Simulation summary

SnZrS₄ in I-4m2 was studied in DFT (PBEsol), where its volume equals 26.3 Å^3/atom.
Sc3AlInN5 in Imm2 was studied in PET-OMat-S (machine-learned potential), where its volume equals 11.3 Å^3/atom.
Al₃In₃AsP₅ in Cm was studied in PET-OMAD-S (machine-learned potential), where its volume equals 23.2 Å^3/atom.
Within PET-OMat-S (machine-learned potential), IrTi₂ZrHf₄Si₈ in Pm is found to have a volume of 16.2 Å^3/atom.
Within DFT (PBE), Ge₃Si₅ in Pm is found to have a volume of 21.5 Å^3/atom.
Experiment gives SiC (F-43m) a volume of 10.35 Å³/atom (diffraction). 3C-SiC in F-43m was studied in MS2, where its volume equals 10.4 Å^3/atom.
AlGa₄AsP₃Sb in Cm was studied in SevenNet-l3i5 (machine-learned potential), where its volume equals 22.9 Å^3/atom.
Within SCAN, Zn₂NaKF₆ in Fm-3m is found to have a volume of 12.9 Å^3/atom.
Within PET-OMAD-S (machine-learned potential), Ga₈LaNa in C2/m is found to have a volume of 19.8 Å^3/atom.
IrRuSi₄ in R-3m was studied in DFT (PBEsol), where its volume equals 15.0 Å^3/atom.
Zr₄CN in Cmmm was studied in SevenNet-l3i5 (machine-learned potential), where its volume equals 16.8 Å^3/atom.
In9Al2GaTe3Se9 in P31m was studied in PET-OMAD-S+D3(BJ) (machine-learned potential), where its volume equals 27.8 Å^3/atom.
Ti₃HfS₇O in Amm2 was studied in DFT (PBE), where its volume equals 19.6 Å^3/atom.
As measured, ZnS (P63mc) has a volume of 19.81 Å³/atom (diffraction). Within DFT-LDA, wurtzite zinc sulfide in P6₃mc is found to have a volume of 18.5 Å^3/atom.
Hf₃P₂S₃ in P-62m was studied in DFT (PBEsol), where its volume equals 18.7 Å^3/atom.
Hg₂SnCdTeS₃ in I4/mmm was studied in DFT (PBEsol), where its volume equals 22.8 Å^3/atom.
Within DFT (PBE), zinc-blende GeC in F-43m is found to have a volume of 12.3 Å^3/atom.
Within DFT (PBEsol), InGa₂Y₃N₆ in Cm is found to have a volume of 12.6 Å^3/atom.
Within DFT (PBE), SnHfGe2 in R3m is found to have a volume of 29.5 Å^3/atom.
Within DFT (PBEsol), HfZrTiGeO8 in P2 is found to have a volume of 12.5 Å^3/atom.
As measured, Co3W (P63/mmc) has a volume of 11.69 Å³/atom (diffraction). Within MACE-MPA-0 (machine-learned potential), Co₃W in Pmmm is found to have a volume of 11.9 Å^3/atom.
BSbO₄ in I4₁/amd was studied in DFT (r2SCAN), where its volume equals 9.0 Å^3/atom.
In the lab, Sn (I4/mmm) shows a volume of 29.51 Å³/atom (diffraction). tin (Sn) in I4₁/amd was studied in DFT (PBE), where its volume equals 36.8 Å^3/atom.
Ga2AlP3 in P3m1 was studied in PET-OMAD-S (machine-learned potential), where its volume equals 20.2 Å^3/atom.